{"formula": "orthorhombic Y₇Rh₂Te₂", "sg": "Imm2, orthorhombic", "xc": "DFT-r2SCAN", "bare intraband plasma frequency ħω_p [eV]": 1.30, "minimum Drude plasma frequency over polarization directions [eV]": 0.83, "lowest plasmon energy ħω_pl [eV]": 13.96, "−ε′/ε″ (633 nm)": 0.02, "fraction of incident sunlight absorbed by an opaque specimen [%]": 51, "light transmittance τ_v of a 10 nm layer [%]": 42}
{"formula": "cubic Rb₂Mn₂(SO₄)₃", "sg": "P2₁3, cubic", "experiment": "volume 14.02 Å³/atom (294 K, diffraction)", "xc": "r²SCAN+U", "volume [Å³ per atom]": 14.1}